DFT results

With DFT-r2SCAN, we obtain for Nd3UO6Cl3 (P6_3/m) an energy of formation of -3.36 eV per atom.
Calculations on HoPdBi (F-43m) with DFT-r2SCAN yield a bulk modulus of 90 GPa.
With DFT-r2SCAN, we obtain for Ti2NiIr2CuAl2 (P-4m2) a field gradient Vzz (Ti) of -0.18 ×10²¹ V/m², a field gradient's asymmetry (Ti) of 0.68, a quadrupole coupling size (Ti) of 1.05 MHz, a highest NQR line (Ti) of 0.213 MHz, a field gradient Vzz (Ni) of -0.10 ×10²¹ V/m² and a field gradient's asymmetry (Ni) of 0.86.
Calculations on SrCa2MgNi (P4/mmm) with DFT-r2SCAN yield a states at the Fermi level of 0.57 per eV per atom.
With r²SCAN+rVV10, we obtain for ZnRe2O8 (P-3m1) a gap slope with pressure of -77.8 meV/GPa, a computed gap slope with log volume of 1.51 eV, a computed least direct gap slope with log volume of 0.91 eV and a hydrostatic bulk modulus of 19.4 GPa.
With DFT-r2SCAN, we obtain for Mg6CrN5 (P6_3/mcm) a nearest neighbours (Cr–N) of 1.75 Å and a nearest neighbours (Mg–N) of 2.11 Å.
Calculations on K3Sr2PaO6 (C2/m) with DFT-HSE06 yield a computed least direct gap of 5.42 eV, a computed band gap with spin-orbit coupling of 5.11 eV and a computed least direct gap with spin-orbit coupling of 5.19 eV.
With DFT-r2SCAN, we obtain for TaCo2B3 (Pnma) a states at Fermi level with spin-orbit coupling of 0.34 per eV per atom and a cohesive energy with spin-orbit coupling of 6.39 eV/atom.
With DFT-HSE06, we obtain for KSbS2 (C2/c) a computed least direct gap of 2.25 eV, a computed band gap with spin-orbit coupling of 2.13 eV and a computed least direct gap with spin-orbit coupling of 2.13 eV. As measured, it has a band gap of 1.67 eV (polycrystal, 300 K, database entry flagged as not calculated).
With r²SCAN+rVV10, we obtain for Na4MgBr6 (Cc) an electrons per atom (filled shells, Br 4p) of 5.7 and a band centre from the valence band top (filled shells, Br 4p) of -0.87 eV.
With DFT-r2SCAN, we obtain for YPd2B2C (I4/mmm) an electrons per atom (filled shells, C 2p) of 3.4 and a band centre from the Fermi level (filled shells, C 2p) of -5.15 eV.
With DFT-HSE06, we obtain for C32H22As2N4O2 (P-1) a computed band gap of 3.92 eV.